Formula & Symmetry & System & Functional & Remark & Result & experiment \\
\hline
urea (CH$_{4}$N$_{2}$O) & P$\bar{4}$2$_{1}$m, tetragonal & under an applied pressure of 6 GPa & rVV10 & - & atomic volume 7.5 Å3/atom & CH4N2O (P-421m) at ambient pressure: volume = 9.11 Å³/atom (293 K, diffraction) \\
BaB2GeO6 & R-3 & - & r2SCAN meta-GGA & - & cell length a 4.859 Å; lattice parameter c 17.23 Å; volumetric mass density 4.630 g/cm^3; ⟨d$_{NN}$⟩ 1.562 Å & - \\
ordered Mg$_{0.5}$Zn$_{0.5}$La$_{2}$Ag & R$\bar{3}$m, rhombohedral & +0.5% uniaxial strain parallel to [0001] & r2SCAN meta-GGA & - & cell length a 5.432 Å; lattice parameter c 26.66 Å; volumetric mass density 6.294 g/cm^3; ⟨d$_{NN}$⟩ 3.209 Å; minimum distance from Mg to its nearest neighbors 3.403 Å; longest Mg–X distance (X = first-shell neighbor) 3.675 Å & - \\
TlScF6 & R-3 & - & WC & doubtful: it includes the strain energy of another functional's geometry & ΔH$_{f}$ -2.83 eV per atom & - \\